Simulation summary

formula  space group  system  theory  remark  result  expt.
YAgCs2Br6  Fm-3m  neutral hydrogen interstitial defect, cell size N_atoms = 30  PBEsol  -  max. displacement of host atoms 0.121 angstrom  -
Sc2PtZn  -  (110) film, about 9 Å thick, with Mg for the outermost Sc  PBEsol  -  calculated band gap 0.00 eV  -
Lu2LaCs3S6  C2/m  -  PET-OMat-S (machine-learned potential)  -  compression modulus 40 GPa  -
WTaCN  Pmm2  selenium replacing carbon, 1-in-8 replacement  MACE-MPA-0 (machine-learned potential)  -  substitutional energy 2.64 eV  -
ReWS3Se  P3m1  phosphorus replacing sulfur (site 1 of 3), with 16.7% phosphorus  RPBE  -  near-Fermi-level density of states (DOS, window half-width ≈ 0.4 eV) 0.245 states/eV per atom  -
CuPt-type In0.5Ga0.5P  -  (11-20) slab, 4.0 Å slab  PBEsol+D3(BJ)  -  CBM depth below vacuum 3.74 eV  -
CuPt-ordered InAs0.5Sb0.5  R3m  (11-20) slab, 8.9 Å slab  HSE06  -  calculated Eg^dir 1.348 eV  InAs0.5Sb0.5 (alloy, zinc blende, F-43m): band gap 0.11 eV (film, 5 K, magneto-infrared transmission)
tetragonal SiS2  I-42d  (110) surface, 8.0 Å film  HSE06@PBE  -  CBM depth below vacuum 4.06 eV  -
BaPtGe  P213  (001) surface, 6.8 Å film  PBE  -  average nearest-neighbor distance ⟨dNN⟩ 2.650 angstrom; distance between the top and bottom atomic planes of the slab 5.303 angstrom; shortest interatomic distance 2.405 angstrom  -
ordered Mg0.5Zn0.5O  P4/mmm  -  r2SCAN  -  average volume per atom 9.5 Å^3/atom  -
ZnSnAsSb  R3m  (11-20) surface, 8.5 Å film  r2SCAN  -  calculated Eg^dir 0.759 eV  -
ordered In0.625Al0.125Ga0.25Te  C2  -  r2SCAN  -  ΔHf -0.33 eV per atom  -
Al2Ta3TiC2  P3m1  neutral vacant titanium site, pure-element reservoirs, 32-atom supercell  SevenNet-0 (machine-learned potential)  -  ΔEf 4.24 eV  -
ordered ZnSn0.25Ge0.75O3  Cm  -  PBE  doubtful: the cell and its end members may not have kept one structure  formation energy referenced to the Ibam phases of ZnGeO3 and ZnSnO3 4.218 meV atom⁻¹  -
InP  -  (110) surface slab, ~8 Å thick  HSE03  -  IP 5.54 eV  -
antifluorite Li2S  Fm-3m  (110) slab, 6.1 Å slab  PBEsol  -  surface energy γ 0.58 J/m2  -
Ga9InAl2N12  Cm  neutral vacant nitrogen site (site 1 of 8), cell size N_atoms = 24  PBE  -  calculated largest Eg near the Fermi energy 2.360 eV; calculated ε(lowest unoccupied) − ε(highest occupied) 0.000 eV  -
CoSbS  P213  neutral S-on-Co antisite, 24-atom cell, from the pure elements  LDA  doubtful: it includes the strain energy of another functional's geometry  ΔEf 1.32 eV  -
delta-WN  P-6m2  (11-20) surface, 4.3 Å film  revPBE  -  electron work function 4.01 eV  WN (phase not stated): work function 5 eV
InGaSb2  P-4m2  Ge substituting for In, 25% Ge  r2SCAN  -  cell parameter a 4.470 angstrom; c lattice constant 12.71 angstrom; average distance from the impurity site to the 4 nearest atoms 2.729 angstrom; volume change per atom -0.683 %  -
ordered Ta0.5Nb0.5HfSi2  Pmmm  -  r2SCAN  -  cell parameter a 3.696 angstrom; b-axis lattice constant 4.689 angstrom; c lattice constant 7.591 angstrom; crystallographic density Dx 9.380 g cm⁻³; average nearest-neighbor distance ⟨dNN⟩ 2.632 angstrom; mean nearest-neighbour (NN) distance of tantalum for a coordination number of 4 2.612 angstrom  -
PtSnTe4  -  (110) surface slab, parent-cubic {100} orientation, thickness of about 11 Å, with replacement of the outermost platinum by titanium  PBEsol  -  CBM depth below vacuum 4.64 eV  -
Al3ScYN5  Cm  -  PBEsol  -  ΔHf -1.46 eV per atom  -
YLaO3  P-3m1  -  PBEsol  -  average volume per atom 14.6 Å^3/atom  -
Al2ScLaO6  Imm2  (100) slab, 8.0 Å slab  MACE-MPA-0+D3(BJ) (machine-learned potential)  -  surface energy γ 1.86 J/m2  -
ordered GeTe0.25Se0.75  R3m  -  AM05  -  calculated ε(lowest unoccupied) − ε(highest occupied) 0.118 eV  -
GeTe  -  free-standing 2D crystal  vdW-DF-cx  -  CBM depth below vacuum 3.52 eV  -
Ta  -  (110) surface slab, approximately 14 Å thick, with Mo on the outermost Ta sites  r2SCAN  -  electron work function 4.45 eV  -
NiPtSi2  Pmn21  (100) slab, 5.2 Å slab  MACE-MPA-0 (machine-learned potential)  -  surface energy γ 1.59 J/m2  -
InLi3  I4/mmm  neutral vacant lithium site (site 1 of 2), lithium-rich, 32 atoms/cell  r2SCAN  -  ΔEf 1.10 eV  -
ZrSSe  P3m1  neutral vacant sulfur site (site 1 of 3), cell size N_atoms = 36  HSE06  doubtful: the moment doesn't fit the electron count, so bands are partly filled on this k-mesh  calculated ε(lowest unoccupied) − ε(highest occupied) 0.000 eV; net spin magnetisation per cell 1.489 μB; maximum local spin moment 0.143 μB  -
InAgTe2  P-421m  (100) surface, 3.7 Å film  PBEsol  doubtful: it includes the strain energy of another functional's geometry  surface energy γ 0.37 J/m2  -